Computed values

When Pnma LaYO3(110) on C2/m MnPS3(001) is calculated with r²SCAN+rVV10 with HSE06 band edges, the valence offset (film less substrate) is 1.04 eV and the conduction offset (film less substrate) is 4.41 eV.
We ran r²SCAN+rVV10 with HSE06 band edges on monolayer HfS2 on ZrN(100) (remark: this method failed a lab check: a barrier's change between two contacts, against spectra) and found that its electron barrier is 0.216 eV and its hole barrier is 1.84 eV.
When PbSnO3/BaZr0.75Ge0.25O3 on NdScO3(001) is calculated with a dielectric-dependent hybrid with spin–orbit coupling, the hole barrier from the first layer into the second is 0.860 eV, the computed first layer's gap is 3.06 eV and the computed second layer's gap is 5.54 eV.
We ran r2SCAN meta-GGA on ZnBe2Ni4 [I4mm] and found that its energy of formation is -0.32 eV per atom.
We ran r²SCAN+rVV10 on ZrSiS(001) (P4/nmm) with a NbC(100) (Fm-3m) overlayer and found that its work of separation is 0.749 J/m², its shortest distance across is 2.96 Å and its contact potential is -1.11 eV.
We ran r2SCAN meta-GGA on WO3 [Pnma] and found that its volume is 12.9 Å³ per atom. Experimentally, WO3 (P21/c) has a volume of 13.22 Å³/atom (diffraction).
When NiTa3B5 [P-62c] is calculated with r2SCAN meta-GGA, the computed band gap is 0.00 eV.
When CaS(100) (Fm-3m) with a Zn(10-10) (P6_3/mmc) overlayer is calculated with r²SCAN+rVV10, the shortest distance across is 2.43 Å and the interface dipole is 1.53 eV.